DFT results

Task: estimate the r²SCAN result for Mo2SiTeSe3S2 (space group P21/c).
Answer: cell volume per atom 26.1 A^3/atom

Task: estimate the r²SCAN result for PbSb2O6-type SrSb2O6.
Answer: cell volume per atom 14.5 A^3/atom
Measurements on it find a volume of 14.35 Å³/atom (294 K, diffraction).

Q: What does r²SCAN give for NiZnGa (space group P4/nmm)?
A: The cell volume per atom is 12.8 A^3/atom.

Q: What does r²SCAN give for AcGaO3 (space group R-3c)?
A: The cell volume per atom is 12.3 A^3/atom.

Task: estimate the HSE result for SrMn2F6 (space group P-31m).
Answer: cell volume per atom 15.4 A^3/atom

Q: What does r2SCAN+rVV10 give for tetragonal SnO?
A: The cell volume per atom is 17.2 A^3/atom.
As measured, it has a volume of 18.13 Å³/atom (296 K, diffraction).

Task: estimate the r²SCAN result for Y3Pd3Ga8 (space group Immm).
Answer: cell volume per atom 18.0 A^3/atom

Task: estimate the r²SCAN result for TaReO6 (space group R3).
Answer: cell volume per atom 13.5 A^3/atom

Task: estimate the r²SCAN result for ZnGa2AlGeN5 (space group P1).
Answer: cell volume per atom 11.2 A^3/atom

Q: What does r²SCAN give for Pd6Zn2B (space group I4/m)?
A: The cell volume per atom is 14.0 A^3/atom.

Q: What does r²SCAN give for ZnBrCl (space group I2_12_12_1)?
A: The cell volume per atom is 28.3 A^3/atom.

Task: estimate the r²SCAN result for Ni6BP2 (space group P-62m).
Answer: cell volume per atom 10.0 A^3/atom

Q: What does r2SCAN+U give for Tm2V2O7 pyrochlore?
A: The cell volume per atom is 11.0 A^3/atom.

Task: estimate the optB86b-vdW result for CuTiSe2 (space group R3m).
Answer: cell volume per atom 19.0 A^3/atom

Task: estimate the r2SCAN+rVV10 result for W2O4(P2O7) (space group Pnma).
Answer: cell volume per atom 13.9 A^3/atom

Q: What does r²SCAN give for Co3ZnSn2 (space group P-6m2)?
A: The cell volume per atom is 16.3 A^3/atom.